As measured, CoTiSi (Pnma) has a = 6.1 Å (powder, Guinier X-ray diffraction, on the paper's own axes). r2SCAN predicts that CoTiSi (Pnma) (under 8 GPa pressure) has a lattice constant a of 6.012 Å, a b of 3.645 Å, a c-axis length of 6.751 Å, a crystallographic density Dx of 6.056 g/cm3, an average nearest-neighbor distance ⟨dNN⟩ of 2.350 Å and a shortest Si–X distance (X in the first shell) of 2.241 Å.